Simulation summary

| compound | space group | case | experiment | functional | remark | result |
|---|---|---|---|---|---|---|
| Sr7CaAs4 | C2/m, no. 12 | - | - | DFT-PBEsol | - | enthalpy of formation -0.9 eV/atom |
| Ti6N | P-31m, no. 162 | biaxially strained by +0.5% in the (0001) plane | - | DFT (r2SCAN) | - | electronic DOS in a window of about ±0.2 eV centered on the Fermi energy 0.734 states/eV per atom; energy difference ΔE with respect to the unstrained lattice 0.736 meV atom⁻¹; direction-averaged in-plane stress σip (positive for tension) 1.453 GPa |
| Pt2SSeTe2 | R3m, no. 160 | - | - | DFT-PBEsol | doubtful: it includes the strain energy of another functional's geometry | enthalpy of formation 0.0 eV/atom |
| Sc3InN4 | I4/mmm | at 6 GPa | - | DFT-PBEsol | - | mean atomic volume 11 Å³ per atom |
| Mg4SiGeO8 | F-43m | - | - | RPA@r²SCAN | - | enthalpy of formation -2.9 eV/atom |
| sodium yttrium sulfide (NaYS2) | R-3m, no. 166 | - | NaYS2 (R-3m): optical gap = 4.01 eV (at room temperature, from photoluminescence excitation spectra, on an Eu-doped single crystal) | hybrid DFT (HSE06) | - | computed bandgap energy 3.3 eV |
| Zn2SnGeP4 | I-4, no. 82 | [100], [001] shear strain component = +1.2% | - | DFT (r2SCAN) | - | wavenumber of the lowest-lying optical phonon at the Brillouin zone centre (negative if imaginary) 93.12 cm-1; mean high-frequency relative permittivity 10.57; static refractive index n(0) averaged over directions 3.252 |
| Ti3Pd5 | P4/mmm, no. 123 | - | - | r²SCAN+SOC | - | electronic DOS in a window of about ±0.2 eV centered on the Fermi energy 0.620 states/eV per atom |
| dititanium nitride (Ti2N) | P-3m1, no. 164 | - | Ti2N (I41/amd): volume = 12.58 Å³/atom (diffraction) | MACE-MPA-0 (machine-learned potential) | - | mean atomic volume 12 Å³ per atom |
| Cd2SbAsS4Br2 | Cm, no. 8 | - | - | DFT (r2SCAN) | - | mean high-frequency relative permittivity 7.330; static refractive index n(0) averaged over directions 2.707 |
| Ba2Bi2O2Te2S | C2/m, no. 12 | - | - | MS0 | doubtful: it includes the strain energy of another functional's geometry | mixing enthalpy with respect to C2/m Ba2Bi2O2S3 and C2/m Ba2Bi2O2Te3 -9.239 meV atom⁻¹ |
| Ti3Ge | Pm-3n | - | - | DFT (r2SCAN) | - | electronic DOS in a window of about ±0.2 eV centered on the Fermi energy 1.421 states/eV per atom; VRH shear modulus G 59.61 GPa; VRH Young's modulus 155.5 GPa; C11 234.8 GPa; C12 81.39 GPa; C44 50.32 GPa |
| Rh3ZnGa2 | P4/mmm, no. 123 | - | - | hybrid DFT (HSE06) | - | mean atomic volume 13 Å³ per atom |
| PbCd3SeTe3 | Pmm2 | - | - | DFT (LDA) | - | mean atomic volume 34 Å³ per atom |
| Fe2PtPd | P4/mmm, no. 123 | - | - | HISS | doubtful: it relaxed to a cell whose proportions differ from the given one's by over 8%; without LO-TO splitting | top zone-centre optical mode 228 cm-1 |
| Ba2CaRuSe6 | I4/m | - | - | DFT (r2SCAN) | - | bulk modulus K 54 GPa |